First-principles data

Pt2Ta in Cmcm, no. 63, -0.75% [100] uniaxial strain by PBEsol → length of lattice vector a 8.328 angstrom, b 4.783 angstrom, lattice constant c 4.783 angstrom, crystallographic density D_x 19.91 g/cm³, mean nearest-neighbor separation 2.723 angstrom, minimum distance from Pt to its nearest neighbors 2.712 angstrom [lab value: Pt2Ta (Cmcm): a = 8.403, b = 4.785, c = 4.744 Å (diffraction, on the paper's own axes)]
Hf2PtS6 in P-3m1, +2% uniaxial strain along [11-20] by HSE06+D3 → length of lattice vector a 3.587 angstrom, lattice constant c 17.22 angstrom, crystallographic density D_x 6.365 g/cm³, mean nearest-neighbor separation 2.473 angstrom, minimum distance from S to its nearest neighbors 2.379 angstrom, longest S bond length in the first coordination shell 2.537 angstrom